Computed values

Crystal; Space group; experiment; Functional; Result
NaLa₂SbO₆; R3̄; -; r2SCAN meta-GGA; "hole effective mass in the ab plane 1.7 mₑ; c-axis hole mass mh,c 2.3 mₑ"
Sr₂CrMoO₆; P2₁/c; -; r2SCAN+U; "mh* (⊥ ab plane) 1.7 mₑ; m*h,b 5.3 mₑ; hole effective mass along [100] 7.6 mₑ"
Cs₄Y₃UTe₈; R3̄m; -; r2SCAN+rVV10; hole effective mass in the ab plane 5.6 mₑ
La3As2O7Br; P42/mnm; -; r2SCAN meta-GGA; "hole effective mass in the ab plane 1.0 mₑ; c-axis hole mass mh,c 3.8 mₑ"
Ca₂MgSb₂; P2₁/c; -; r2SCAN+rVV10; "effective mass of holes at 12° to the ab-plane normal 0.17 mₑ; m*h,b 0.83 mₑ; hole eff. mass (12° from a) 0.94 mₑ"
AgBCl4; P-42c; -; r2SCAN+rVV10; "hole effective mass in the ab plane 3.2 mₑ; c-axis hole mass mh,c 1.2 mₑ"
Li3CuNp2Se6; C2/m; -; r2SCAN meta-GGA; "effective mass of holes at 13° to the ab-plane normal 2.2 mₑ; hole eff. mass (13° from a) 3.2 mₑ; m*h,b 5.3 mₑ"
Cs2BiBr5; Pnma; -; r2SCAN+rVV10; "m*h,b 3.4 mₑ; c-axis hole mass mh,c 4.8 mₑ; hole effective mass along [100] 38 mₑ"
AgPuBr₆; C2/m; -; r2SCAN+rVV10; "hole effective mass at 2° from [101] 0.78 mₑ; hole effective mass at 2° from [101̄] 10 mₑ; m*h,b 28 mₑ"
PbCd₂CoF₈; P2/m; -; r2SCAN+U; "m*h,b 2.5 mₑ; hole effective mass at 14° from [101] 4.0 mₑ; hole effective mass at 20° from the normal to the bc plane 4.4 mₑ"
Mn₃TiO₈; R3̄m; -; r2SCAN+U+rVV10; "hole effective mass in the ab plane 3.1 mₑ; c-axis hole mass mh,c 4.6 mₑ"
Li₂Nb₄O₁₁; C2/m; -; r2SCAN+rVV10; m*h,b 2.5 mₑ
LuVO4; Cmcm; -; r2SCAN meta-GGA; "hole effective mass along [100] 0.85 mₑ; m*h,b 3.7 mₑ; c-axis hole mass mh,c 12 mₑ"
KTl₃Zn₂F₈; P3̄m1; -; r2SCAN meta-GGA; "hole effective mass in the ab plane 14 mₑ; c-axis hole mass mh,c 33 mₑ"
Rb₂Y₂PaS₆; C2/m; -; r2SCAN+rVV10; hole eff. mass (2° from a) 30 mₑ
Ho3CuSiSe7; P63; -; r2SCAN meta-GGA; "hole effective mass in the ab plane 0.73 mₑ; c-axis hole mass mh,c 3.6 mₑ"
CsZnAcF₆; Imma; -; r2SCAN meta-GGA; "c-axis hole mass mh,c 1.5 mₑ; m*h,b 2.5 mₑ"
C₈H₇CuIN₃; P1̄; -; r2SCAN+rVV10; "hole eff. mass (5° from a) 5.0 mₑ; m* of holes at 13° from the c-axis 10 mₑ; hole effective mass mh* at 6° from the b* axis 19 mₑ"
CaLuAgS₃; C2/m; -; r2SCAN meta-GGA; "m*h,b 0.29 mₑ; c-axis hole mass mh,c 0.68 mₑ; hole effective mass along a* 17 mₑ"
Rb2AgAmBr6; C2/m; -; r2SCAN+rVV10; "m*h,b 0.63 mₑ; m* of holes at 2° from the c-axis 0.90 mₑ; hole effective mass at 2° from the normal to the bc plane 5.7 mₑ"
MgMnInO₄; P4₁22; -; r2SCAN+U; "hole effective mass in the ab plane 38 mₑ; c-axis hole mass mh,c 5.0 mₑ"
C₁₃H₂₄N₂O; P2/c; -; r2SCAN+rVV10; "c-axis hole mass mh,c 3.3 mₑ; hole effective mass along a* 12 mₑ; m*h,b 47 mₑ"
Mg₃Sb₂; C2/m; Mg3Sb2 (P-3m1): hole mass 0.9 m_e (single crystal, in the basal plane, 20 K, ARPES band curvature along Gamma-K); r2SCAN+rVV10; "hole effective mass at 22° from [101̄] 0.16 mₑ; hole effective mass at 5° from [101] 1.4 mₑ; m*h,b 2.4 mₑ"
RbTl4Cl5; Immm; -; r2SCAN+rVV10; "m*h,b 0.46 mₑ; hole effective mass along [100] 0.71 mₑ; c-axis hole mass mh,c 12 mₑ"